According to PW91, FH2La [P6/mmm] (-3% strain applied along the [11-20] axis) has an average volume per atom of 17.3 A^3/atom.
According to DFT (PBEsol), MnO6Sr2Te [C2/m] has an average volume per atom of 12.8 A^3/atom.
At the DFT (PBE) level, FePtSb [P-62m] (at 4 GPa) shows an average volume per atom of 16.5 A^3/atom.
According to PET-OMAD-S (machine-learned potential), Ge2Se3Sn2Te [P4/mmm] has an average volume per atom of 25.2 A^3/atom.
At the DFT (PBEsol) level, O6Pb2SnTi [Pmm2] (under biaxial strain of -2.4% in the (001) plane) shows an average volume per atom of 13.3 A^3/atom.
At the DFT (PBE) level, MoSi4W [C2/m] (under biaxial strain of +1.5% in the (001) plane) shows an average volume per atom of 14.0 A^3/atom.
According to DFT (PBE), Cr2MgSe4 [Fd-3m] has an average volume per atom of 22.2 A^3/atom.
According to AM05, NTa [P6_3/mmc] (under biaxial strain of -3% in the (0001) plane) has an average volume per atom of 10.1 A^3/atom. In experiments on unstrained NTa (P63/mmc), the volume is 9.89 Å³/atom (diffraction).